First-principles data

Crystal  Symmetry  System  observed  Functional  Volume [Å³/atom]
Ba2Ca2Mg3Cd  Fmmm, orthorhombic  1/1 superlattice  -  HSE06 hybrid DFT  36.0
MgCo2Zn3Sn2  P3m1, trigonal  -  -  MACE-MPA-0 (machine-learned potential)  16.2
Ta2AsP  Pmm2, orthorhombic  2/2 superlattice  -  r2SCAN meta-GGA  16.6
CrMoP2  P-3m1, trigonal  1/1 superlattice  -  HSEsol  12.7
Ba2SrMgSe2S2  Pm, monoclinic  3/3 superlattice  -  r2SCAN meta-GGA  29.3
In2Al2N3As  P3m1, trigonal  -  -  r2SCAN meta-GGA  15.7
AuO  C2/m  -  -  rev-vdW-DF2  15.5
ZrSnSi2O8  I-4, tetragonal  1/1 superlattice  -  MACE-MPA-0+D3(BJ) (machine-learned potential)  10.0
RhSnPb  Cmce, orthorhombic  1/1 superlattice  -  r2SCAN meta-GGA  22.0
α-cristobalite GeO2  P41212  -  GeO2 (P42/mnm): volume = 9.21 Å³/atom (diffraction)  MACE-MPA-0 (machine-learned potential)  16.1
Ti2HfTaC2N2  C2/m, monoclinic  2/2 superlattice  -  DFT (PBEsol)  10.5
Ti2PdIrSiGe  Pm, monoclinic  1/1 superlattice  -  r2SCAN meta-GGA  15.0